## MnTiSe3 (P1)
rVV10 results
electronic DOS in a window of about ±0.4 eV centered on the Fermi energy: 0.610 states/eV per atom
maximum spin magnetic moment on a single atom: 3.570 μ_B

## orthorhombic ZrGeO4(100) surface (Cmmm), film thickness 13.1 Å
HSE06@PBE results
ionisation energy: 9.0 eV

## MoSSe, As substitutional on S in a sheet, 8.33% As doping
PW91 results
theoretical maximum bandgap in the neighbourhood of the Fermi energy: 1.609 eV
theoretical highest occupied to lowest unoccupied eigenvalue gap: 0.000 eV

## orthorhombic NiPdSi2(100) surface (Pmn21), film thickness 5.1 Å
PBE results
surface formation energy: 1.4 J m⁻²

## monoclinic GeSi5N8 (Pm), neutral Si on the N site (site 8 of 8), 28-atom supercell
PBEsol results
total spin magnetic moment of the cell: 0.999 μ_B
maximum spin magnetic moment on a single atom: 0.230 μ_B

## cubic In4CN3 (Pm-3m), neutral C vacancy, 32-atom supercell
PBEsol results
average outward displacement of the defect's nearest neighbors: 0.112 Å
maximum atomic displacement in the host lattice: 0.112 Å

## orthorhombic GaIn7As8 (Pmm2), Se substitutional on As (site 5 of 6), substitution level 1/16
PBEsol+D3(BJ) results
theoretical highest occupied to lowest unoccupied eigenvalue gap: 0.000 eV

## CuAl2-type NiZr2(101) surface, film thickness 10.2 Å
r²SCAN results
work function: 3.5 eV

## orthorhombic FeTe2, Co substitutional on Fe, 25% Co doping
r²SCAN results
electronic DOS in a window of about ±0.4 eV centered on the Fermi energy: 0.543 states/eV per atom

## orthorhombic WNb(001) surface (Cmme), film thickness 9.2 Å
PBE results
electronic DOS in a window of about ±0.2 eV centered on the Fermi energy: 0.725 states/eV per atom

## tetragonal InCuRuCr(110) surface (P4mm), film thickness 6.8 Å
PBEsol results
remark: not the ground state; doubtful
electronic DOS in a window of about ±0.2 eV centered on the Fermi energy: 1.048 states/eV per atom
spin polarization near E_F: 47.64 %
maximum spin magnetic moment on a single atom: 3.002 μ_B

## trigonal HgCd2STe2 (P3m1), Bi substitutional on Te (next to 1 Cd and 3 Hg), substitution level 1/8
PBEsol results
substitutional energy: 1.1 eV

## zinc-blende AlP (F-43m), (110) surface, 7.7 Å film
rSCAN results
remark: doubtful: it includes the strain energy of another functional's geometry
surface formation energy: 1.0 J m⁻²

## orthorhombic HfSi2 (Fddd), Ta substitutional on Hf, substitution level 1/12
SevenNet-l3i5 (machine-learned potential) results
substitutional energy: 0.1 eV

## monoclinic GaIn2Se3 (Cm), 2D form, layer count 2
PBE+D3(BJ) results
hole eff. mass (directional harmonic avg.): 2.058 m0

## rhombohedral In2TeSe (R3m), 2D form, layer count 2
r2SCAN+D3(BJ) results
hole eff. mass (directional harmonic avg.): 1.598 m0

## monoclinic AlGaIn3PAs4 (Cm)
PBEsol results
remark: doubtful: the gap is so narrow that the bands may be inverted
hole eff. mass (directional harmonic avg.): 0.052 m0

## NaBiS2 (Fdd2), (010) surface, 8.7 Å film
PBEsol results
theoretical min. direct gap: 0.894 eV
measured: NaBiS2 (alloy, Fm-3m): band gap = 1.4 eV (nanostructure, optical absorption)

## orthorhombic NiTiSi(100) surface, film thickness 12.3 Å
LDA results
electronic DOS in a window of about ±0.2 eV centered on the Fermi energy: 0.614 states/eV per atom

## BiSb3Te6 (Cm), sheet, 2 layers
PBE+D3(BJ) results
ionisation energy: 4.4 eV

## YScInN3 (Imm2), (100) surface, 8.4 Å film
PBE+rVV10L results
remark: doubtful: it includes the strain energy of another functional's geometry
surface formation energy: 2.4 J m⁻²

## β-GaAlO3(100) surface, film thickness 17.7 Å
PBE results
surface formation energy: 0.6 J m⁻²

## beta-cristobalite SiO2(110) surface (I-42d), film thickness 5.3 Å
r²SCAN results
theoretical min. direct gap: 4.883 eV
measured: bulk SiO2 (P42/mnm): optical gap = 8.75 eV (single crystal, 290 K, optical absorption threshold)

## β-Ag2Te(010) surface (P21/c), film thickness 8.8 Å
revPBE results
work function: 4.5 eV

## naquite (FeSi), (001) slab, film thickness 4.5 Å
PET-OMat-S (machine-learned potential) results
surface formation energy: 1.9 J m⁻²

## Pb3SiC2, neutral Pb-on-Si antisite in a sheet, 24-atom cell, from the pure elements
r²SCAN results
remark: doubtful: it includes the strain energy of another functional's geometry
ΔE_f: 1.2 eV

## Ba2ZnN2 (Immm), C substituting for N, under -1% of biaxial strain in the (100) plane, 10% C
PBEsol results
theoretical highest occupied to lowest unoccupied eigenvalue gap: 0.000 eV

## trigonal ZnMgSe2(11-20) surface (P3m1), film thickness 8.3 Å
GLLB-SC results
theoretical band gap: 4.2 eV

## trigonal Zn2SSe(11-20) surface (P3m1), film thickness 7.8 Å
PBEsol results
mean nearest-neighbour distance: 2.303 Å
distance between the top and bottom atomic planes of the slab: 6.388 Å
shortest interatomic distance: 2.240 Å

## orthorhombic BaGeO3(001) surface (P212121), film thickness 19.3 Å
rigid-ion Morse (force field) results
surface formation energy: 0.5 J m⁻²

## orthorhombic SnGeO4 (Cmmm)
HSE06@PBE results
theoretical band gap: 2.8 eV

## rhombohedral GeSi4C4Sn (R3m)
r²SCAN results
lattice parameter along the a axis: 3.281 Å
lattice constant c: 42.19 Å